First-principles data

| Crystal | Symmetry | System | Method | Remark | Result | measured |
|---|---|---|---|---|---|---|
| ordered Mg0.5Zn0.5Pt3 | Fm-3m | -2.4% biaxial strain in the (111) plane | AM05 | - | density of states within about 0.2 eV of the Fermi level 0.859 states/eV per atom | - |
| ZrPdCuTl | F-43m | - | r2SCAN | - | density 11.05 g/cm³; mean distance to the nearest neighbour 2.833 Å; lattice constant a 6.542 Å; mean distance from the Cu site to its 8 nearest neighbours 2.833 Å | - |
| ZrPtSi | Pnma | - | optPBE-vdW | - | volume 16.7 Å³ per atom | volume 16.17 Å³/atom (295 K, diffraction) |
| ordered Zr0.5Ti0.5N | C2 | -4.5% biaxial strain in the (010) plane, other dimensions held | PBEsol | - | theoretical band gap 0.00 eV | - |
| YGa3N4 | Pmm2 | - | GFN1-xTB (tight binding) | - | bulk modulus 89 GPa | - |
| InAl7P2As6 | Pm | - | PET-OMAD-S (machine-learned potential) | without LO-TO splitting | highest zone-center phonon 428 cm⁻¹ | - |
| BaYCu2Ga2 | P-3m1 | - | AM05 | - | density of states within about 0.2 eV of the Fermi level 0.690 states/eV per atom | - |
| Cu2HgTiS4 | I-42m | +0.75% uniaxial strain along [100] | r2SCAN | doubtful | hole mass (harmonic mean over directions) 0.971 m_e | - |